First-principles data

Within hybrid DFT (HSE06), substitutional nickel on the indium site (Ni(In)) (6-fold site) in In₃S₄ [I4₁/amd, #141] (sublattice concentration 1/12) is found to have an electronic DOS in a window of about ±0.4 eV centered on the Fermi energy of 0.086 states/eV per atom and a spin polarisation near the Fermi level of -8.11 %.

Within r2SCAN+SOC, the (110) surface of Pd3AuZn4 [P4/mmm] (10.2 Å film) (remark: doubtful: it includes the strain energy of another functional's geometry) is found to have a surface energy per unit area of 1.32 J/m2.

Br substituting for S (site 2 of 3) in WMoS3Se [P-3m1] (1 in 18) was studied in DFT-LDA (remark: doubtful), where its net spin magnetic moment per cell equals 0.123 μB and its maximum atom-resolved spin moment equals 0.027 μB.

Within PET-OMAD-S (machine-learned potential), B₅N₄P [I4̄, #82] is found to have a Hill-averaged shear modulus G_H of 280.0 GPa, a VRH-averaged elastic modulus E of 636.1 GPa, a C11 of 614.0 GPa, a C12 of 120.1 GPa, a C13 of 139.3 GPa and a C33 of 594.2 GPa.

Within HSE12s, Ba₅Ca(101̄0) surface [P6̄2m, #189] (film 12.8 angstroms in thickness) is found to have a computed VBM–CBM gap of 0.00 eV.

A neutral scandium vacancy (V(Sc)) in Sc₂Pt₈As [P4/mmm, #123] (supercell of 33 atoms) was studied in BEEF-vdW, where its electronic DOS in a window of about ±0.4 eV centered on the Fermi energy equals 0.578 states/eV per atom.

Within GAM, InGaAl₄SbAs₅ [Cm, #8] (remark: doubtful: the gap is so narrow that the bands may be inverted) is found to have a directionally averaged hole effective mass (harmonic mean) of 0.105 m0.

Ag₂Al(100) surface [C2/m, #12] (film 14.8 angstroms in thickness) was studied in DFT (r2SCAN), where its surface energy per unit area equals 1.09 J/m2.

Cu₂AlGaBr₈ [C2, #5] was studied in revM06, where its median ħω of optical transitions equals 11.41 eV.

The (11-20) surface of Ru2Co [P-6m2] (6.6 Å film) was studied in DFT (r2SCAN), where its average nearest-neighbor distance ⟨d_NN⟩ equals 2.495 Å, its slab thickness between the outermost nuclei equals 5.248 Å and its shortest interatomic distance equals 2.411 Å.

Ti₄CdCu [Cmmm, #65] was studied in DFT (PBEsol), where its volume per atom equals 16.2 Å^3/atom.

ilmenite-type calcium stannate(101̄1) surface (film 9.1 angstroms in thickness) was studied in HISS+SOC, where its ionization energy equals 6.66 eV. In experiments on CaSnO3 (Pnma), the ionisation energy is 8.207 eV (film, 17 nm, in situ UPS).

Within PET-OMat-S (machine-learned potential), YMn₂PN [Cmcm, #63] is found to have an E_form of -1.06 eV/atom.

Within hybrid DFT (HSE06), substitutional arsenic on the silicon site (As(Si)) in Zr₅Sn₃Si [P6₃/mcm, #193] (sublattice concentration 1/4) is found to have an energy of substitution of -0.79 eV.

Substitutional strontium on the calcium site (Sr(Ca)) (20-fold site) in Ca₃PtNi₈ [R3̄m, #166] (sublattice concentration 1/9) was studied in SOGGA, where its electronic DOS in a window of about ±0.4 eV centered on the Fermi energy equals 1.117 states/eV per atom, its spin polarisation near the Fermi level equals -29.12 %, its net spin magnetic moment per cell equals 7.638 μB and its maximum atom-resolved spin moment equals 0.389 μB.

Within MACE-MPA-0 (machine-learned potential), substitutional gold on the tin site (Au(Sn)) in stannite Cu₂HgSnTe₄ (sublattice concentration 1/4) is found to have an energy of substitution of 0.87 eV.

Within PET-OMat-S (machine-learned potential), MgRh₂Si(001) surface [Cmcm, #63] (film 7.0 angstroms in thickness) is found to have a surface energy per unit area of 1.72 J/m2.

Zr substituting for Gd in Gd4Sb3 [I-43d] (1 in 16) was studied in HISS, where its electronic DOS in a window of about ±0.4 eV centered on the Fermi energy equals 0.289 states/eV per atom, its spin polarisation near the Fermi level equals 66.58 %, its net spin magnetic moment per cell equals 118 μB and its maximum atom-resolved spin moment equals 7.490 μB.

Substitutional germanium on the zinc site (Ge(Zn)) (6-fold site) in Hf₃Zn₃N [Fd3̄m, #227] (sublattice concentration 1/12) was studied in TM, where its electronic DOS in a window of about ±0.4 eV centered on the Fermi energy equals 0.555 states/eV per atom.

Substitutional zinc on the cadmium site (Zn(Cd)) in CdHg₂Te₃ [Cc, #9] (sublattice concentration 1/6) was studied in CAM-B3LYP, where its computed largest spacing between adjacent energy levels near the Fermi level equals 2.507 eV and its computed highest occupied to lowest unoccupied eigenvalue gap equals 2.507 eV.

A (110) thin film of gallium monoxide (thickness of about 9 Å, with substitution of the outermost Ga by Al) was studied in DFT (r2SCAN) (remark: doubtful: a missing or small moment may come from starting with too little spin, or none), where its electronic DOS in a window of about ±0.2 eV centered on the Fermi energy equals 0.517 states/eV per atom.

LiZrRhSn [F4̄3m, #216] was studied in DFT (PBEsol), where its volume per atom equals 16.4 Å^3/atom.

Within hybrid DFT (HSE06), V₅Sn(100) surface [Cmmm, #65] (film 4.3 angstroms in thickness) (remark: doubtful: it includes the strain energy of another functional's geometry) is found to have a surface energy per unit area of 2.19 J/m2.

Within DFT-LDA, MgHgTe₂(110) surface [I4̄2d, #122] (film 9.1 angstroms in thickness) is found to have an ionization energy of 5.56 eV.

Within hybrid DFT (HSE06), a neutral H interstitial in Cd2Zn3Te5 [Cm] (30-atom cell) is found to have a largest atomic shift in the host crystal of 0.184 Å.

tin monosulfide(001) surface [P2₁2₁2₁, #19] (film 8.3 angstroms in thickness) was studied in hybrid DFT (HSE06), where its computed VBM–CBM gap equals 1.81 eV. Experiment gives bulk SnS (Pnma) a band gap of 1.08 eV (300 K, optical absorption).

LaIr₂Al₃(110) surface [Cmcm, #63] (film 6.2 angstroms in thickness) was studied in hybrid DFT (HSE06), where its electronic DOS in a window of about ±0.2 eV centered on the Fermi energy equals 0.403 states/eV per atom.

Within hybrid DFT (HSE06), substitutional germanium on the gallium site (Ge(Ga)) (9-fold site) in MnGa₅ [I4/mcm, #140] (sublattice concentration 1/20) (remark: doubtful) is found to have a net spin magnetic moment per cell of 11.51 μB.

Within BLYP, substitutional lead on the aluminum site (Pb(Al)) (site 2 of 3) in La₂Au₃AgAl₄ [C222, #21] (sublattice concentration 1/12) is found to have an electronic DOS in a window of about ±0.4 eV centered on the Fermi energy of 0.544 states/eV per atom.

MgGe2I6 [C2/m] was studied in hybrid DFT (HSE06), where its computed VBM–CBM gap equals 2.92 eV.

Within SG4, substitutional hafnium on the titanium site (Hf(Ti)) (site 2 of 2) in Ca₃LaTi₄O₁₂ [Pm, #6] (sublattice concentration 1/8) is found to have an electronic DOS in a window of about ±0.4 eV centered on the Fermi energy of 0.227 states/eV per atom.

Substitutional platinum on the ruthenium site (Pt(Ru)) (next to 6 Ru and 8 Ti) in ScTi₂Ru₃ [P4/mmm, #123] (sublattice concentration 1/12) was studied in DFT (r2SCAN), where its energy of substitution equals -0.76 eV.